Calculated properties

Compound & Space group & System & experiment & Method & Result \\
\hline
CuMgGe3N5 & #4 & - & - & r²SCAN & calculated smallest direct gap 0.87 eV \\
K3ZrSeBrF4 & #107 & - & - & HSE06 & calculated smallest direct gap 4.84 eV; calculated energy gap including spin-orbit interaction 4.73 eV \\
Sc2Te3 & P21/m & - & - & r2SCAN+rVV10 & calculated smallest direct gap 0.57 eV \\
PbCrO4 & Pnma & - & PbCrO4 (monazite, monoclinic P21/n, P21/c): band gap 2.3 eV (optical absorption) & HSE06 & calculated smallest direct gap 2.96 eV \\
strontium hexafluorosilicate & #166 & - & - & PBE0 & calculated smallest direct gap 10.71 eV; calculated density 4.00 g/cm^3 \\
K4BN2Cl & Pm & no spin & - & r²SCAN & calculated smallest direct gap 1.97 eV \\
germanium tetrabromide & #2 & ISPIN = 1 & - & r2SCAN+rVV10 & calculated smallest direct gap 3.27 eV \\
Tl2Te3O7 & #2 & - & - & HSE06 & calculated smallest direct gap 3.69 eV \\
Mg2Fe2Tc2O9 & #165 & - & - & HSE06 & calculated smallest direct gap 2.70 eV \\
GeTc2O6 & #162 & - & - & HSE06 & calculated smallest direct gap 3.12 eV; calculated density 6.79 g/cm^3; energy relative to competing phases 91 meV/atom \\
Bi4IrO9 & #1 & - & - & HSE06 & calculated smallest direct gap 0.99 eV \\
HgCdO2 & #58 & - & - & HSE06 & calculated smallest direct gap 2.42 eV \\
RbNaS2 & #189 & - & - & HSE06 & calculated smallest direct gap 2.54 eV; calculated energy gap including spin-orbit interaction 2.28 eV \\
BaZrSnO5 & #160 & - & - & r²SCAN & calculated smallest direct gap 2.53 eV \\
NaMgZnTa2N5 & #9 & - & - & HSE06 & calculated smallest direct gap 3.72 eV; calculated density 6.57 g/cm^3 \\
AgBiF4 & I41/amd & - & - & HSE06 & calculated smallest direct gap 4.87 eV; calculated energy gap including spin-orbit interaction 4.14 eV \\
Au3SbSe4 & #2 & - & - & r2SCAN+rVV10 & calculated smallest direct gap 0.43 eV \\
CrSnSeO4 & #1 & - & - & r2SCAN+U+rVV10 & calculated smallest direct gap 1.69 eV \\
Ca4SnO5 & P21/c & - & - & r²SCAN & calculated smallest direct gap 2.94 eV \\
chalcopyrite cadmium germanium phosphide & #122 & - & band gap 1.72 eV (chalcopyrite, 298 K, direct) & HSE06 & calculated smallest direct gap 1.67 eV \\
Cu2MoO6 & #5 & - & - & r²SCAN & calculated smallest direct gap 1.08 eV \\
ZnO & I4/mcm & - & ZnO (wurtzite, P63mc): band gap 3.2 eV & HSE06 & calculated smallest direct gap 3.25 eV \\
MnTcO3 & Pnma & - & - & r2SCAN+U & calculated smallest direct gap 0.90 eV \\
magnesium telluride & #223 & - & MgTe (F-43m): band gap 3.6 eV; MgTe (phase not stated): band gap 3.6 eV & HSE06 & calculated smallest direct gap 3.03 eV; calculated energy gap including spin-orbit interaction 2.91 eV \\
Mn2SiO6 & #58 & - & - & r2SCAN+U & calculated smallest direct gap 1.54 eV \\
LiBaSr2Sc2GaAs2O5 & #119 & - & - & HSE06 & calculated smallest direct gap 1.78 eV \\
Mg5Te4S & R3m & - & - & HSE06 & calculated smallest direct gap 2.73 eV; calculated energy gap including spin-orbit interaction 2.44 eV \\
zinc thiogallate & #111 & - & - & HSE06 & calculated smallest direct gap 3.18 eV \\
MnVSiO5 & Cc & - & - & HSE06 & calculated smallest direct gap 2.54 eV; calculated density 3.84 g/cm^3; energy relative to competing phases 60 meV/atom \\
lead phosphate & #143 & - & Pb3(PO4)2 (low-temperature monoclinic, C2/c): density 7.43 g/cm³ (single crystal, X-ray density) & r2SCANh & calculated smallest direct gap 4.67 eV; calculated density 6.72 g/cm^3; energy relative to competing phases 11 meV/atom \\
tetragonal germanium dioxide & - & - & band gap 4.6 eV (rutile, single crystal, spectroscopic ellipsometry) & HSE06 & calculated smallest direct gap 3.74 eV \\
beta′-arsenic telluride & - & - & As2Te3 (C2/m): band gap 1.0 eV (298 K) & HSE06 & calculated smallest direct gap 0.72 eV \\